DFT results

| Crystal | Space group | System | Method | Remark | Result | experimental value |
|---|---|---|---|---|---|---|
| Pt3Ag | I4/mmm | - | DFT (r2SCAN) | - | density of states within about 0.4 eV of the Fermi level 1.049 states/eV per atom | - |
| In3Al2N4As | Cm | B substituting for Al (next to 1 N), 1 in 6 | hybrid DFT (HSE06) | - | density of states within about 0.4 eV of the Fermi level 0.038 states/eV per atom | - |
| Ga8PdMg2 | Cmmm | - | BEEF-vdW | - | density of states within about 0.4 eV of the Fermi level 0.362 states/eV per atom | - |
| ordered CaHf0.5Zr0.5Sb2 | P2/m | - | HISS | - | density of states within about 0.4 eV of the Fermi level 0.134 states/eV per atom | - |
| NiMo9Si6 | C2 | neutral Mo vacancy (VMo) (6-fold site), 32-atom simulation cell | r²SCAN+SOC | - | density of states within about 0.4 eV of the Fermi level 0.520 states/eV per atom | - |
| Sn2ScBa3O9 | P-3m1 | - | hybrid DFT (HSE06) | - | density of states within about 0.4 eV of the Fermi level 0.527 states/eV per atom | - |
| Sc4Au3Ge | R-3m | - | r²SCAN+SOC | doubtful: the average over energy may be far from the value at the Fermi level itself, and can even change the other way | density of states within about 0.4 eV of the Fermi level 0.665 states/eV per atom | - |
| Co8Nb2TaTi | P-4m2 | neutral Ta-on-Nb antisite (TaNb), 24-atom simulation cell | r²SCAN+rVV10 | - | density of states within about 0.4 eV of the Fermi level 1.087 states/eV per atom; spin polarisation near the Fermi level 1.19 %; net spin moment of the cell 23.45 μB; largest spin moment on one atom 1.572 μB | - |
| A15 Nb3Pt | Pm-3n | Y substituting for Nb, 1 in 24 | SCAN+rVV10 | - | density of states within about 0.4 eV of the Fermi level 0.952 states/eV per atom | - |
| Ba2CuGa3Ge4 | P-4m2 | neutral H interstitial, 30-atom cell | DFT (r2SCAN) | - | density of states within about 0.4 eV of the Fermi level 0.271 states/eV per atom | - |
| half-Heusler PtYbSb | - | neutral Pt vacancy (VPt), 24-atom simulation cell | HSE12 | - | density of states within about 0.4 eV of the Fermi level 0.568 states/eV per atom | - |
| CuAu14Mg | P4/mmm | Ag on the Au site (AgAu) (site 4 of 5), site fraction 1/28 | DFT (r2SCAN) | - | density of states within about 0.4 eV of the Fermi level 0.281 states/eV per atom | - |
| Zn4CuIr3 | I4/mmm | Li on the Zn site (LiZn), 12.5% Li doping | DFT (PBEsol) | - | density of states within about 0.4 eV of the Fermi level 0.503 states/eV per atom | - |
| MoNb11 | C2/m | - | HSE03 | - | density of states within about 0.4 eV of the Fermi level 1.202 states/eV per atom | - |
| Y2Zn5Si | P21/m | - | HSEsol | - | density of states within about 0.4 eV of the Fermi level 0.287 states/eV per atom | - |
| Zr3Ni8Al | Cm | Nb substituting for Zr (next to 1 Al, 12 Ni and 3 Zr), 1 in 9 | DFT (r2SCAN) | - | density of states within about 0.4 eV of the Fermi level 0.768 states/eV per atom | - |
| Pt4Ta | C2/m | neutral interstitial N (N_{i}), 30-atom simulation cell | DFT (r2SCAN) | - | density of states within about 0.4 eV of the Fermi level 0.798 states/eV per atom | - |
| NiZrMg14 | P-6m2 | - | hybrid DFT (HSE06) | - | density of states within about 0.4 eV of the Fermi level 0.363 states/eV per atom | - |
| SnCuNi2 | P4/mmm | neutral Cu-on-Sn antisite (CuSn), 32-atom simulation cell | DFT (r2SCAN) | - | density of states within about 0.4 eV of the Fermi level 0.473 states/eV per atom | - |
| Mg4Ag3In | P4/mmm | Cd substituting for In, 1 in 4 | DFT (r2SCAN) | doubtful | density of states within about 0.4 eV of the Fermi level 0.243 states/eV per atom | - |
| Ca2MgPd4Sb3 | P-4m2 | - | optB88-vdW | - | density of states within about 0.4 eV of the Fermi level 0.482 states/eV per atom | - |
| AlAu5Pd6 | Immm | - | DFT (r2SCAN) | - | density of states within about 0.4 eV of the Fermi level 0.350 states/eV per atom | - |
| Zr10Si7 | P-31m | neutral Zr vacancy (VZr) (site 1 of 3), 34-atom simulation cell | DFT-LDA | - | density of states within about 0.4 eV of the Fermi level 0.621 states/eV per atom | - |
| NiFe5Mn | R3m | - | r²SCAN+rVV10 | - | density of states within about 0.4 eV of the Fermi level 0.804 states/eV per atom; spin polarisation near the Fermi level -59.32 %; largest spin moment on one atom 3.312 μB | - |
| BiSn4Au2Ni6Sb | P1 | - | r²SCAN+rVV10 | - | density of states within about 0.4 eV of the Fermi level 0.477 states/eV per atom | - |
| CsCl-type InRh | - | - | optPBE-vdW | - | density of states within about 0.4 eV of the Fermi level 0.511 states/eV per atom | - |
| Ta2VFe3 | R-3m | W substituting for V, 1 in 4 | SOGGA | - | density of states within about 0.4 eV of the Fermi level 1.221 states/eV per atom; spin polarisation near the Fermi level -14.84 %; net spin moment of the cell 13.86 μB; largest spin moment on one atom 1.340 μB | - |
| Sn3AuPt4Ca2 | P-4m2 | neutral Pt vacancy (VPt) (site 1 of 3), 30-atom simulation cell | WC | - | density of states within about 0.4 eV of the Fermi level 0.464 states/eV per atom | - |
| D019 Mn3Ge | - | - | DFT (r2SCAN) | - | density of states within about 0.4 eV of the Fermi level 0.695 states/eV per atom; spin polarisation near the Fermi level -28.29 %; largest spin moment on one atom 3.546 μB | ordered moment = 2.2 μB (hexagonal, breathing kagome, for Mn, 10 K, polarized neutron diffraction) |
| NbWS4 | R3m | Se substituting for S (site 3 of 8), 1 in 24 | DFT (r2SCAN) | - | density of states within about 0.4 eV of the Fermi level 0.353 states/eV per atom | - |
| Fe2TiZr3As3 | Amm2 | - | DFT (r2SCAN) | - | density of states within about 0.4 eV of the Fermi level 0.575 states/eV per atom; spin polarisation near the Fermi level -31.57 %; shear modulus (Hill average) 75.75 GPa; Young's modulus (Hill average) 192.8 GPa; largest spin moment on one atom 2.422 μB; energy of mixing from Ti4Fe2As3 and Zr4Fe2As3 in the Amm2 structure -64.57 meV/atom | - |
| Co3V | Pm-3m | Hf on the vanadium site (Hf_{V}), site fraction 1/8 | DFT-LDA | - | density of states within about 0.4 eV of the Fermi level 1.106 states/eV per atom | - |